{"compound": "cubic PbVO3", "space_group": "Pm-3m", "system": "in the ferromagnetic phase", "method": "HSE03", "maximum site-projected spin moment [μ_B]": 0.929}
{"compound": "ordered Cd0.5Hg0.5S0.5Se0.5", "space_group": "P3m1", "system": "under uniaxial strain of +1.6% in the [0001] direction, other dimensions fixed", "method": "Stillinger-Weber (force field)", "remark": "without LO-TO splitting", "highest optical phonon frequency at Γ [cm^-1]": 339}
{"compound": "HfPdSe4", "space_group": "P2/m", "method": "DFT-LDA", "N(E) within ~0.2 eV of E_F [states/eV per atom]": 0.272}
{"compound": "ordered Ga0.75Al0.25P", "space_group": "Pmm2", "system": "-1% [001] uniaxial strain", "method": "GGA-PBE", "distance from Al to its farthest first-shell neighbor [Å]": 2.377, "mean transverse normal strain [%]": 0.304}
{"compound": "MgGa2S2Se2", "space_group": "C2", "system": "+2.25% (001) biaxial strain, out-of-plane dimension fixed", "method": "GGA-PBE", "calculated smallest direct gap [eV]": 2.239}
{"compound": "Bi3SbTe6", "space_group": "R3m", "system": "biaxially strained by +1% in the (001) plane", "method": "GFN1-xTB (tight binding)", "E(ε) − E(0) [meV per atom]": 1.050, "direction-averaged in-plane stress σ_ip (positive for tension) [GPa]": 0.567}
{"compound": "CsCl-type NiGa", "method": "revTPSS", "elastic stiffness constant C44 [GPa]": 106.2, "Voigt-Reuss-Hill Poisson ratio ν_VRH": 0.367}
{"compound": "cubic BaZrO3", "system": "+1.5% (001) biaxial strain, out-of-plane dimension fixed", "observed": "unstrained BaZrO3 (cubic perovskite, Pm-3m): highest zone-centre phonon = 516 cm⁻¹ (single crystal, infrared reflectivity with Kramers-Kronig analysis)", "method": "DFT-LDA", "remark": "without LO-TO splitting", "highest optical phonon frequency at Γ [cm^-1]": 510}
{"compound": "HfNb2VO8", "space_group": "Cmmm", "system": "+1.6% [001] uniaxial strain", "method": "GGA-PBEsol", "net magnetization [Bohr magnetons per atom]": 0.2}
{"compound": "GeS2", "space_group": "P6222", "observed": "GeS2 (I-42d): volume = 22.88 Å³/atom (diffraction)", "method": "PET-OMat-S (machine-learned potential)", "V/N [Å³/atom]": 30}
{"compound": "ordered LiTa0.5Nb0.5O3", "space_group": "R-3", "system": "-1.5% [11-20] uniaxial strain", "method": "GGA-PBEsol", "E(ε) − E(0) [meV per atom]": 1.832, "uniaxial stress σ (positive in tension) [GPa]": -3.321}
{"compound": "Sc2InAlO6", "space_group": "P-6m2", "method": "MACE-MPA-0 (machine-learned potential)", "isotropic shear modulus μ (Hill approximation) [GPa]": 63.41, "Young's modulus (Voigt–Reuss–Hill average) [GPa]": 168.5, "elastic stiffness constant C11 [GPa]": 245.7, "elastic stiffness constant C12 [GPa]": 154.9, "elastic stiffness constant C13 [GPa]": 110.0, "elastic stiffness constant C33 [GPa]": 238.3}